crystal, space group, case, method, remark, atomic volume [Å3/atom], observed
PNO2F6, C2/m, -, BLYP+D3(BJ), -, 11, -
SnNb2Ti, P4_2/mmc, -, HISS, -, 18, -
fcc copper, -, "ε_[001] = -1.5%, uniaxial", EAM (force field), -, 12, unstrained Cu (Fm-3m): volume 11.60 Å³/atom (diffraction)
ordered AgTe0.25Se0.25S1.5, P1, -, r2SCAN, -, 23, -
pyrochlore bismuth stannate, Fd-3m, +2% (110) biaxial strain, r2SCAN, -, 14, -
C20H12F2N4O4, Cc, -, SevenNet-l3i5+D3(BJ) (machine-learned potential), -, 10, -
Sc4Pd2AgIn, R-3m, -0.5% biaxial strain in the (11-20) plane, r2SCAN, -, 19, -
AlCr2Zr2C3, P6_3/mmc, -, MACE-MPA-0 (machine-learned potential), -, 12, -
Be4MgSSe4, R3m, +1% (10-10) biaxial strain, r2SCAN, -, 19, -
Al4Ti, I4/m, -, mBEEF, -, 16, -
RhBa4P, C2/m, +1.6% (001) biaxial strain, MACE-MPA-0 (machine-learned potential), -, 49, -
CuSrSF, P4/nmm, "ε_[001] = -3.6%, uniaxial", PET-MAD-S 1.6 (machine-learned potential), -, 17, unstrained CuSrSF (P4/nmm): volume 16.94 Å³/atom (diffraction)
ordered In0.75Al0.25Sb0.375As0.625, R3m, pressurized to 2 GPa, PET-MAD-S 1.6 (machine-learned potential), -, 28, -
In4NaI5, R-3m, -, PET-OMat-S (machine-learned potential), -, 42, -
Zn2MnK3F9, P6_3/mmc, -, PBE+U, -, 15, -
GaBPAs, Pmm2, -, PET-OMat-S (machine-learned potential), -, 17, -
ZnFeSr2O6, Fm-3m, pressurized to 9 GPa, PBEsol, -, 11, -
AsSe2, R-3m, -, optB86b-vdW, -, 23, -
NiMn7, Pmmm, +3% (001) biaxial strain, MEAM (force field), -, 12, -
HfGe3O8, P-1, "P-1 site ordering, fraction of unlike pairs = 41%", PET-MAD-S 1.6+D3(BJ) (machine-learned potential), -, 10, -
CsCdCO3F, P-6m2, -, r2SCAN+D4, -, 16, -
Ni4Zr2HfGe2Si2, Immm, -, HSE06, -, 14, -
SnTi3, Pm-3m, -, r2SCAN, -, 18, -
Ni3In2Bi, P6/mmm, +2.25% biaxial strain in the (0001) plane, LDA, -, 17, -
ordered Sn0.5Ge0.5Pb3, Pmm2, pressurized to 1.5 GPa, PBEsol, -, 36, -
Al8Pt6Si, R-3, -, r2SCAN, -, 16, -
Fe6PtCo, P-6m2, -, PET-OMat-S (machine-learned potential), not the ground state, 12, -
SnHgCuAgTe4, I-4, "ε_[100] = +1.5%, uniaxial", SevenNet-0 (machine-learned potential), -, 33, -
ZrInN2, P4/mmm, -, r2SCAN+rVV10, -, 13, -
PdO2F, C222_1, +3% (010) biaxial strain, PET-OMAD-S (machine-learned potential), -, 12, -
Pb2Fe2Ca2C, C2/m, -4.5% (001) biaxial strain, PBEsol, -, 19, -
Mg2CaBN3, I4/mmm, -, vdW-DF2, -, 13, -